Crystal & Symmetry & System & Theory & Remark & Result & expt. \\
\hline
BiSbSe2Te & - & sheet, +1% biaxial strain in its plane & MACE-MPA-0 (machine-learned potential) & - & E$_{strain}$ 1.400 meV atom⁻¹; mean in-plane stress (σ$_{xx}$ + σ$_{yy}$)/2 (negative in compression) 0.714 N/m & - \\
Co$_5$Cu & P$\bar{3}$m1, #164 & biaxial ε$_∥$ = -0.8%, (0001) plane & DFT-PBE & - & volume 10.9 Å3/atom & - \\
HfGe$_3$O$_8$ & C2/m, #12 & - & DFT-PBE & doubtful & average nearest-neighbor distance at the 6-coordinate Hf site 2.075 angstrom & - \\
2H-WTe$_2$ & - & - & rVV10 & - & bulk modulus 41 GPa & - \\
Co2NCl & P3m1 & - & DFT-PBE & doubtful & magnetic moment per atom 0.28 μ_B/atom & - \\
Fe$_2$Co$_3$Ni$_3$ & P4mm, #99 & biaxial ε$_∥$ = +3%, (001) plane & MACE-MPA-0 (machine-learned potential) & - & volume 11.5 Å3/atom & - \\
stranskiite (CuZn$_2$As$_2$O$_8$) & - & biaxial ε$_∥$ = +2.25%, (010) plane & PBE+U & - & maximum local spin moment 0.693 μ_B & - \\
Cs$_2$SnGeCl$_6$ & P4/mmm, #123 & - & DFT-PBEsol & - & volume 31.0 Å3/atom & - \\
CdCoGaO$_4$ & Pnma, #62 & - & DFT (r2SCAN) & - & magnetic moment per atom 0.00 μ_B/atom & - \\
MgCu$_3$O$_4$ & P3m1, #156 & - & DFT-PBEsol & - & theoretical density 5.114 g cm⁻³; average distance from each atom to its closest neighbor 1.932 angstrom; cell length a 3.175 angstrom; c lattice constant 10.38 angstrom; average nearest-neighbor distance at the 4-coordinate Cu site 1.945 angstrom & - \\
NaMnMo$_2$O$_8$ & C2/c, #15 & - & PBE+U & - & volume 12.1 Å3/atom & - \\
WMoO6 & Imma & - & DFT (r2SCAN) & doubtful & average electron effective mass 0.26 mₑ & - \\
RuCo$_3$Si$_4$ & R3, #146 & - & DFT-PBE & - & magnetic moment per atom 0.12 μ_B/atom & - \\
LaNi2Sn2 & I4/mmm & - & DFT (r2SCAN) & - & volume 20.8 Å3/atom & - \\
Pb$_3$HfNb$_2$O$_9$ & Cmmm, #65 & - & MACE-MPA-0 (machine-learned potential) & without LO-TO splitting & maximum zone-center phonon frequency (no LO-TO splitting) 634 cm-1 & - \\
RbAu4In2 & I4/mcm & +1.6% uniaxial strain along [001] & DFT-PBE & - & volume 24.8 Å3/atom & unstrained RbAu4In2 (I4/mcm): volume 23.06 Å³/atom (293 K, diffraction) \\
Pb$_2$ZrTiO$_6$ & I4/m, #87 & biaxial ε$_∥$ = -1%, (110) plane & DFT-PBEsol & - & volume 12.8 Å3/atom & - \\
ordered Sn$_{0.5}$Ge$_{0.5}$ & R$\bar{3}$m, #166 & biaxial ε$_∥$ = -1.5%, (11$\bar{2}$0) plane & DFT (r2SCAN) & - & c lattice constant 21.16 angstrom; theoretical density 5.555 g cm⁻³; average distance from each atom to its closest neighbor 2.599 angstrom; shortest center-to-vertex distance in the Ge coordination polyhedron 2.572 angstrom; distance from germanium to the furthest atom in its first coordination sphere 2.625 angstrom; out-of-plane strain ε$_⊥$ for the (11$\bar{2}$0) orientation 1.154 % & - \\
CdCl$_2$ & P$\bar{3}$m1, #164 & - & DFT (r2SCAN) & doubtful: it includes the strain energy of another functional's geometry & structural energy difference relative to the R$\bar{3}$m form 1.72 meV atom⁻¹ & - \\
CsLiO & Cmcm, #63 & - & hybrid DFT (HSE06) & - & calculated minimum direct band gap 2.836 eV & - \\
SrSc$_2$TiO$_6$ & Imm2, #44 & - & hybrid DFT (HSE06) & - & calculated minimum direct band gap 4.638 eV & - \\
InGaSeTe & Cm, #8 & - & RPBE+D3 & doubtful: the gap is so narrow that the bands may be inverted & hole effective mass m$_h$* harmonically averaged over directions 0.095 mₑ & - \\
MoSSe & P3m1 & - & rev-vdW-DF2 & - & softest optical mode frequency at q = 0 (negative if unstable) 152.4 cm-1 & - \\
InB2N3 & Fmm2 & - & DFT (LDA) & doubtful: it includes the strain energy of another functional's geometry & formation energy from the elements -0.77 eV atom⁻¹ & - \\
SbSn$_2$ & P2, #3 & lattice fixed to that of PbSn$_2$ & DFT-PBEsol & - & average distance from each atom to its closest neighbor 3.081 angstrom; average nearest-neighbor distance at the 6-coordinate Sb site 3.132 angstrom & - \\
LuAlGa$_2$O$_6$ & Cm, #8 & - & MACE-MPA-0 (machine-learned potential) & doubtful & softest optical mode frequency at q = 0 (negative if unstable) 89.46 cm-1 & - \\
NbAl & P$\bar{6}$m2, #187 & - & DFT-PBEsol & - & density of states within about 0.2 eV of the Fermi energy 0.693 states/eV per atom; Fermi velocity averaged over the Fermi surface 4.768 10⁵ m/s & - \\
GeBi$_2$Sb$_2$Te$_7$ & P3m1, #156 & biaxial ε$_∥$ = +1%, (0001) plane & rev-vdW-DF2 & - & cell length a 4.390 angstrom; c lattice constant 23.57 angstrom; theoretical density 6.870 g cm⁻³; average distance from each atom to its closest neighbor 3.066 angstrom; shortest center-to-vertex distance in the Sb coordination polyhedron 3.043 angstrom; distance from antimony to the furthest atom in its first coordination sphere 3.207 angstrom & - \\
ZrMoMn$_2$Ru$_4$ & R$\bar{3}$m, #166 & biaxial ε$_∥$ = -0.75%, (0001) plane & DFT-PBEsol & - & magnetic moment per atom 0.99 μ_B/atom & - \\
ordered In$_{0.5}$Ga$_{0.5}$S & P$\bar{6}$m2, #187 & - & vdW-DF-cx & - & calculated minimum direct band gap 1.018 eV & - \\
ZrV & Cmmm, #65 & - & DFT-PBE & not the ground state & magnetic moment per atom 0.49 μ_B/atom & - \\
GaAl$_2$AsSb$_2$ & Imm2, #44 & external pressure of 4.5 GPa & PET-OMat-S (machine-learned potential) & without LO-TO splitting & maximum zone-center phonon frequency (no LO-TO splitting) 372 cm-1 & - \\